Simulation summary

hybrid DFT (HSE06) gives Na2CuAsS4 [No. 82] a theoretical Eg^dir of 2.39 eV.

hybrid DFT (HSE06) gives CaYZnGaAs2O2 [R3m] a limited density-of-states mass md for electrons with the HSE06 hybrid functional of 0.16 mₑ.

DFT (r2SCAN) gives cubic ScN a V/N of 11.4 A^3/atom. Measurements on it find a volume of 10.94 Å³/atom (diffraction).

DFT (r2SCAN) gives the Mn2GaCr3Se8 (01-15) surface [No. 166] (remark: perhaps lowered by a distortion) a γ_surf of 0.70 J/m^2.

DFT (r2SCAN) predicts that CuGa [No. 146] has a magnetic moment per atom of 0.00 μ_B/atom.

DFT (r2SCAN) gives the Sr4Ti4N7 (001) surface [No. 111] a WF of 1.84 eV.

DFT (r2SCAN) gives Sc4As2Se3 [No. 12] (NM calculation) a shear modulus of 46.8 GPa and a modulus of elasticity of 114 GPa.

DFT (r2SCAN) gives Ag2BeSiS4 [I-4] a magnetic moment per atom of 0.00 μ_B/atom.

r2SCAN+U gives Cr4O5S [No. 150] a magnetic moment per atom of 0.00 μ_B/atom.

DFT (r2SCAN) predicts that Cs6TlGaSb4 [P-1] has a ΔEf of -0.53 eV per atom.

DFT (r2SCAN) gives rutile SnO2 a static dielectric constant ε0 of 11.1. In the lab, it shows a static permittivity of 14 (cassiterite, natural mineral grains).

r2SCAN+rVV10 gives ZrTeSe2 [No. 31] a V/N of 26.0 A^3/atom.

hybrid DFT (HSE06) gives NaTi3W2Fe2Co3As6 [No. 156] a theoretical Eg of 0.77 eV.

DFT (r2SCAN) gives CuZnAlWN4 [No. 82] (temperature: 300) a κL,c(300 K) from DFT (r2SCAN) + phonon BTE of 12.40 W/(m·K).

DFT (PBEsol) gives the ZrTiInC (0001) surface [No. 186] a γ_surf of 1.72 J/m^2.

Boltzmann equation in PET-OMat, on a structure that the potential relaxed and DFT didn't predicts that Cs4KNiO4 [No. 14] (temperature: 300) has a mean relative phonon linewidth at room temperature (BTE, machine-learning potential) of 8.53 %.